CdSe (F-43m), on the lattice of CdS | DFT (PBEsol) | birefringence Δn (ne − no): 0.000; vs experimental value: unstrained CdSe (P63mc): size of the birefringence = 0.019 (single crystal, positive uniaxial)
cinnabar-type cadmium telluride, (0001) biaxial strain, ε = +0.75% | MACE-MPA-0 (machine-learned potential) | strain-induced change in total energy: 0.574 meV/atom | avg. in-plane stress (+ = tension): 0.377 GPa
Ag₂TaNbS₆ (No. 26) | MACE-MPA-0 (machine-learned potential) | isotropic shear modulus μ (Hill approximation): 11.89 GPa | Hill Young's modulus EH: 30.30 GPa
Cu3Au-type NaPb₃ | DFT (PBEsol) | density of states within about 0.2 eV of the Fermi energy: 0.499 states/eV per atom
CuIn₄AuSn₄ (No. 5), ε_biax = +1.5% in the (001) plane, all other strains zero | PET-OMat-S (machine-learned potential) | strain-induced change in total energy: 3.546 meV/atom | avg. in-plane stress (+ = tension): 1.437 GPa
WSTe, sheet | DFT (LDA) (remark: doubtful) | electron affinity (EA): 3.10 eV
RbKCo₂O₄ (No. 2) | PBE+U | formation energy: -1.50 eV per atom
CuPbBi₂ (No. 123) | PET-OMat-S (machine-learned potential) | formation energy: 0.18 eV per atom
lead metasilicate (No. 221), ε_biax = +1.6% in the (111) plane, all other strains zero | WC | computed lowest direct bandgap: 2.805 eV
TeCrO₆ (No. 6) | r2SCAN+rVV10 | volume: 13.7 Å³/atom
Ru₄Ir (No. 8), +3% [010] uniaxial strain | DFT (PBEsol) | volume: 13.7 Å³/atom
SnGeSi (C2/m), +1% biaxial strain in the (001) plane, other dimensions held | PBEsol+SOC | density of states within about 0.2 eV of the Fermi energy: 0.087 states/eV per atom
cubic perovskite barium zirconate, (001) biaxial strain, ε = -0.75% | DFT (PBE) (remark: without LO-TO splitting) | highest Γ-point phonon frequency: 490 cm⁻¹; vs experimental value: unstrained BaZrO3 (cubic perovskite, Pm-3m): highest zone-centre phonon = 516 cm⁻¹ (single crystal, infrared reflectivity with Kramers-Kronig analysis)
Y₄PTe₃ (No. 221) | DFT (LDA) | formation energy: -1.44 eV per atom
ZrSi₂N₄ (No. 160), (0001) biaxial strain, ε = +3.6% | PET-OMat-S (machine-learned potential) | strain-induced change in total energy: 28.69 meV/atom | avg. in-plane stress (+ = tension): 9.442 GPa
lead titanate (No. 38), fixed PbZrO₃ cell | GW (G0W0 from PBE) | computed bandgap energy: 4.07 eV